First-principles data

Calculations on GdMnO3 [Pnma] with optB88-vdW yield an average volume per atom of 11.5 Å³ per atom. Measurements on GdMnO3 (Pnma) find a volume of 11.59 Å³/atom (diffraction). Calculations on strontium hydroxide [Pnma] with BLYP yield an average volume per atom of 12.9 Å³ per atom. Calculations on neodymium hexaboride [Pm-3m] with PBE0 yield an average volume per atom of 10.0 Å³ per atom. In the lab, it shows a volume of 10.05 Å³/atom (diffraction). With HSE06, we obtain for rock-salt ThC [Fm-3m] an average volume per atom of 19.2 Å³ per atom. With BEEF-vdW, we obtain for lithium gallate [Pna2_1] an average volume per atom of 11.3 Å³ per atom. In experiments on it, the volume is 10.75 Å³/atom (diffraction). Calculations on half-Heusler HfCoSb with vdW-DF-cx yield an average volume per atom of 18.0 Å³ per atom. Calculations on body-centered cubic rubidium with r2SCAN+D3 yield an average volume per atom of 92.1 Å³ per atom. When Rb (Im-3m) is measured, the volume is 88.70 Å³/atom (90 K, diffraction). With HSEsol, we obtain for HgCr2Se4 [Fd-3m] an average volume per atom of 21.9 Å³ per atom.